{"formula": "fcc Ir", "sg": "Fm-3m", "case": "+1.6% biaxial strain in the (111) plane", "xc": "LDA", "electronic density of states near the Fermi level (within about 0.2 eV) [states/eV per atom]": 0.979, "average Fermi velocity [10⁵ m/s]": 7.476, "intraband plasma frequency ωp (isotropic average) [eV]": 10.42, "ħω_p,ab [eV]": 10.43, "unscreened plasma frequency along c [eV]": 10.39, "product of resistivity and electron mean free path, averaged over directions [10⁻¹⁶ Ω m²]": 3.748, "experiment": "Ir (Fm-3m): product of resistivity and mean free path = 3.8 10⁻¹⁶ Ω m² (film, 295 K, by Fuchs' model, Fuchs-Sondheimer fit of resistivity against thickness)"}
{"formula": "rhombohedral KNbO3", "sg": "R3m", "case": "+1% biaxial strain in the (0001) plane", "xc": "PBEsol", "low-frequency dielectric constant": 38.2, "experiment": "unstrained KNbO3 (Amm2): static permittivity = 1000 (single crystal, component paired with r42)"}
{"formula": "Mg-Sn compound MgSn5", "sg": "P-62m", "xc": "LDA", "volume [Å^3/atom]": 24.8}
{"formula": "nickel palladium carbide Ni3PdC", "sg": "Pm-3m", "xc": "HSE06", "remark": "without LO-TO splitting", "highest-frequency Γ mode without LO–TO splitting [cm^-1]": 333}
{"formula": "ordered K0.5Na0.5TlCl2", "sg": "P2/m", "xc": "r²SCAN", "remark": "without LO-TO splitting", "highest-frequency Γ mode without LO–TO splitting [cm^-1]": 172}
{"formula": "ordered Si0.5Ge0.5O2", "sg": "P1", "case": "under biaxial strain of +0.5% in the (100) plane", "xc": "r²SCAN", "low-frequency dielectric constant": 5.2}
{"formula": "cesium beryllium phosphide CsBe4P3", "sg": "P4/mmm", "xc": "PBEsol", "elastic-constant Debye temperature TD [K]": 473.0}
{"formula": "CHf2N3Zr2", "sg": "P4mm", "xc": "revTPSS", "volume [Å^3/atom]": 12.0}